Computed values

## trigonal ordered CdPbSe₁.₅Te₀.₅ (space group P3m1)
r²SCAN results
mean atomic volume: 35.5 A^3/atom

## PdSn4 (space group Ccce), +2% uniaxial strain along [100]
r²SCAN results
mean atomic volume: 24.4 A^3/atom
experimental value: unstrained PdSn4 (Ccce): volume = 23.55 Å³/atom (diffraction)